## Mg5Ag in Cm
r²SCAN results
resistivity times mean free path along worst axis: 13.9 ×10⁻¹⁶ Ω m²

## GeF4 in I-43m
r²SCAN+rVV10 results
bulk modulus: 14 GPa

## Au3Zn in Cmce
r²SCAN results
unscreened plasma energy of free electrons: 5.15 eV
least unscreened plasma energy over polarisations: 4.94 eV
plasmonic quality −ε1/ε2 at 633 nm: 2.0
sunlight absorbed by an opaque piece: 23 %
daylight through a 10 nm film: 36 %
width of hyperbolic range: 0.00 eV

## perovskite CaNiH3
r²SCAN results
volume: 8.6 Å³ per atom
lab value: volume 8.96 Å³/atom (diffraction)

## Sr2CuZnO2Se2 in P3m1
HSE results
sizes of the largest moments within atomic spheres (Cu): 0.59 μB
sizes of the largest moments within atomic spheres (O): 0.17 μB

## Mg2Au3Al in Cmmm
r²SCAN results
volume: 17.0 Å³ per atom

## Co2IrAl4 in R-3m
r²SCAN results
formation energy: -0.55 eV per atom

## Au2Ga in Cmc21
r²SCAN results
resistivity times mean free path along worst axis: 27.3 ×10⁻¹⁶ Ω m²

## Sc5Ru4In in P4/mmm
r²SCAN results
electrons per atom (filled shells, Sc 3d): 1.8
band centre from the Fermi level (filled shells, Sc 3d): -1.81 eV
electrons per atom (filled shells, Ru 4d): 7.6
band centre from the Fermi level (filled shells, Ru 4d): -1.75 eV
electrons per atom (filled shells, In 5s): 1.2
band centre from the Fermi level (filled shells, In 5s): -5.72 eV

## Li6MoN4 in P42/nmc
HSE results
calculated least direct gap: 3.89 eV
calculated band gap with spin-orbit coupling: 3.84 eV

## Ba2PN3 in P-1
r²SCAN results
elastic constant (C24): -3.1 GPa
elastic constant (C25): 3.4 GPa
elastic constant (C26): 2.6 GPa
elastic constant (C34): 16.7 GPa
elastic constant (C35): -9.2 GPa
elastic constant (C36): -0.7 GPa

## Nb12MoAl3 in Pmmm
r²SCAN results
reflectance (450 nm): 59 %
reflectance (550 nm): 63 %
reflectance (633 nm): 65 %
reflectance (650 nm): 65 %

## C6H10CuN8O6 in P-1
r²SCAN+rVV10 results
magnetisation: 0.042 T

## Cs3PuF7 in Cm
r²SCAN+U results
nearest neighbours (Pu–F): 2.21 Å
nearest neighbours (Cs–F): 2.82 Å

## InS2BrO8 in C2/m
r²SCAN results
field gradient Vzz (In): 5.59 ×10²¹ V/m²
field gradient's asymmetry (In): 0.57
quadrupole coupling size (In): 104 MHz
highest NQR line (In): 16.9 MHz
field gradient Vzz (S): 1.24 ×10²¹ V/m²
field gradient's asymmetry (S): 1

## Hf2ON2 in P1
r²SCAN results
electron mass (at 14° from [01−1]): 0.63 m_e
electron mass (at 14° from the normal to the bc plane): 0.70 m_e
electron mass (at 5° from [011]): 0.76 m_e

## NaGdFeH6 in F-43m
r²SCAN results
effective density of valence states at 300 K: 7.6e+21 per cm³
distance to the next valence band of its spin: 0.00 eV
distance to the valence top of the other spin: 0.06 eV

## Sr2RhPtAl4 in Amm2
r²SCAN results
permittivity at 633 nm (ε1): -4.9
permittivity at 633 nm (ε2): 8.5

## ScTiSi in P-62m
r²SCAN results
net magnetic moment: 0.36 μB per atom

## Zr3InN in P4/mbm
r²SCAN results
nearest neighbours (Zr–N): 2.22 Å
nearest neighbours (Zr–In): 3.00 Å

## La3Ga4Si4 in C2/m
r²SCAN results
states at the Fermi level: 0.36 per eV per atom

## ScZr2TiBi2 in I4mm
r²SCAN results
quadrupole coupling size (Zr): 28.6 MHz
highest NQR line (Zr): 8.44 MHz
field gradient Vzz (Ti): -2.52 ×10²¹ V/m²
field gradient's asymmetry (Ti): 0.09
quadrupole coupling size (Ti): 15.1 MHz
highest NQR line (Ti): 3.23 MHz

## Ca4ScNb3N8 in R-3m
HSE results
calculated band gap: 0.00 eV

## NaCoGaF6 in P-31c
r²SCAN+U results
mean Bader charge (Na): 0.92 e
mean Bader charge (Co): 1.55 e
mean Bader charge (Ga): 2.19 e
mean Bader charge (F): -0.78 e